Crystal, Space group, System, measured, Method, Remark, Result
BaMgS2, "R-3m, rhombohedral", -, -, PBE, -, C13 35.33 GPa; C33 98.25 GPa; C44 30.46 GPa; Voigt-Reuss-Hill Poisson ratio ν_VRH 0.309; longitudinal wave velocity of the polycrystalline aggregate 4.723 km/s; transverse wave speed cT in a polycrystalline solid 2.483 km/s
MnPtAgGa, "F-43m, cubic", -, -, MACE-MPA-0 (machine-learned potential), -, V/N 16 Å^3/atom
Bi2SeTe2, "R3m, rhombohedral", -, -, PET-OMAD-S+D3(BJ) (machine-learned potential), -, polycrystalline shear modulus in the Voigt-Reuss-Hill approximation 23.71 GPa; E_VRH 60.90 GPa; C11 76.07 GPa; C12 24.84 GPa; C13 38.27 GPa; C33 68.82 GPa
MnSe, "Cmc2_1, orthorhombic", under uniaxial strain of -2% in the [010] direction, unstrained MnSe (P63mc): volume = 24.70 Å³/atom (diffraction), MACE-MPA-0+D3(BJ) (machine-learned potential), -, V/N 25 Å^3/atom
LaGeSn, I-4m2, -, -, PBEsol, doubtful: it includes the strain energy of another functional's geometry, ΔEf -0.6 eV per atom
Sb4SeS, "Pc, monoclinic", -, -, r2SCAN, -, "near-Fermi-level density of states (DOS, window half-width ≈ 0.4 eV) 0.451 states/eV per atom"
W2S3Se, "Pmm2, orthorhombic", -, -, PBE+D3(BJ), without LO-TO splitting, highest-frequency Γ mode without LO–TO splitting 430 1/cm
Cr3NaN, "P-4m2, tetragonal", -, -, PBEsol, -, D_calc 5.074 g/cc; mean nearest-neighbour (NN) spacing 2.139 Å; unit-cell edge length a 3.963 Å; cell parameter along the c axis 4.022 Å; average of the 12 shortest interatomic distances from the Na site 2.817 Å